Calculations on RhLaO₃ in #62 with AM05 yield a mean atomic volume of 12.3 Å³/atom. Measurements on RhLaO3 (Pnma) find a volume of 12.43 Å³/atom (294 K, diffraction). With DFT-PBE, we obtain for AgGdGe in #189 a mean atomic volume of 21.5 Å³/atom. As measured, it has a volume of 20.92 Å³/atom (diffraction). With DFT-PBEsol, we obtain for CoB in Pnma a mean atomic volume of 7.5 Å³/atom. In experiments on it, the volume is 7.86 Å³/atom (diffraction). Calculations on PbCu2O2 in C2/c with RPBE yield a lattice parameter along the a axis of 8.390 Å, a b-axis lattice constant of 8.680 Å, a unit cell dimension c of 6.129 Å and a β of 131.45 degrees. Measurements on it find a = 8.223, b = 8.289, c = 6.015 Å (diffraction, on the paper's own axes). Calculations on inverse spinel Ga₂CoO₄ in #74 (lattice parameters and atomic positions from r2SCAN+U) with PBEsol+U (remark: on the structure from r²SCAN+U) yield an electronic part of the relative permittivity (εel) of 4.67. With B3LYP, we obtain for C15 Cr₂Nb a lattice parameter along the a axis of 6.936 Å. In the lab, Cr2Nb (Fd-3m) shows a = 6.99 Å (MgCu2 type). Calculations on Ti₄BaO₉ in #59 with B3LYP yield a calculated direct gap Eg^dir of 4.91 eV. With DFT-PBEsol, we obtain for Heusler SnHfRu₂ in #225 a lattice parameter along the a axis of 6.371 Å. Calculations on rocksalt CaSe in #225 with r2SCANh yield an elastic constant C33 of 117 GPa, an elastic constant C44 of 30.2 GPa and an elastic constant C66 of 30.2 GPa. With SCAN, we obtain for YbKSiS₄ in #4 (remark: in its own antiferromagnetic order) a magnetic moment of 0.00 μ_B/atom. Calculations on Rh₂GdSi₂ in #139 with revPBE yield a ΔEf of -1.09 eV per atom. With r2SCANh, we obtain for InAs (remark: without LO-TO splitting) a highest phonon wavenumber at q = 0 (without LO–TO splitting) of 214 cm-1. Experiment gives it a highest zone-centre phonon of 217 cm⁻¹ (at room temperature, by Raman scattering). With an optimally tuned hybrid, we obtain for zincblende AlP in #216 (at the r2SCAN geometry) a calculated band gap of 2.58 eV. When it is measured, the band gap is 2.45 eV (300 K, indirect). With BLYP, we obtain for zincblende BP a static relative permittivity of 8.9. In experiments on it, the static permittivity is 11 (zincblende, 300 K). Calculations on GdC2 in I4/mmm with HSE06+D3 yield a spin magnetic moment of Gd of 6.95 μ_B. With r2SCAN+rVV10, we obtain for K₂O₂ in #64 a mean atomic volume of 18.4 Å³/atom. In experiments on it, the volume is 19.10 Å³/atom (diffraction).